Computed values

Crystal; Space group; Case; experiment; Theory; Remark; Result
Ag3SbTe4; Pmn2_1, No. 31; Sn substituting for Sb, on 1 of 4 sublattice sites; -; BEEF-vdW; doubtful: it includes the strain energy of another functional's geometry; substitution energy -0.58 eV
La3Cu4P4O2; I4/mmm, No. 139; (101) facet, thickness t = 3.9 Å; -; r2SCAN meta-GGA; -; surface energy 1.00 J/m²
Nb4AlB; P4/mcc; -; -; MACE-MPA-0 (machine-learned potential); -; lowest optical phonon at the zone centre (negative if imaginary) 46.43 cm⁻¹
BaV2F6; P-31m, No. 162; (10-11) facet, thickness t = 14.3 Å; -; DFT (PBEsol); not the ground state; surface energy 0.50 J/m²
CoNiCu3Al5; P4mm; (110) surface, 8.2 Å film; -; HSE06 hybrid DFT; doubtful; work function 4.71 eV
ordered ScSe0.8S0.2; I4/m, No. 87; -; -; DFT (PBEsol); doubtful: the average over energy may be far from the value at the Fermi level itself, and can even change the other way; density of states within about 0.4 eV of the Fermi level 0.507 states/eV per atom
Cu2C3S3; P-1, No. 2; Be substituting for Cu (site 2 of 3), on 1 of 8 sublattice sites; -; DFT (PBEsol); -; density of states within about 0.4 eV of the Fermi level 0.221 states/eV per atom
LaIrPtSi2; P4/nmm; (100) surface, 4.2 Å film; -; vdW-DF-cx; -; work function 3.80 eV
orthorhombic indium(III) tungstate; -; (100) facet, thickness t = 13.5 Å; -; r2SCAN meta-GGA; -; surface energy 0.39 J/m²
CsKMgPb; Ama2; Na substituting for K, 1 in 8; -; DFT-LDA; doubtful: it includes the strain energy of another functional's geometry; substitution energy 0.29 eV
Ag3Cu3P2S8; P1, No. 1; Pb substituting for Ag (site 3 of 3), on 1 of 6 sublattice sites; undoped Ag1.5Cu1.5PS4 (alloy, Pmn21): band gap 2.37 eV (diffuse reflectance); r2SCAN meta-GGA; doubtful; calculated widest gap near the Fermi level 0.494 eV
ordered Ga0.5Al0.5As; Imm2, No. 44; (100) facet, thickness t = 5.6 Å; -; r2SCAN meta-GGA; -; work function 5.14 eV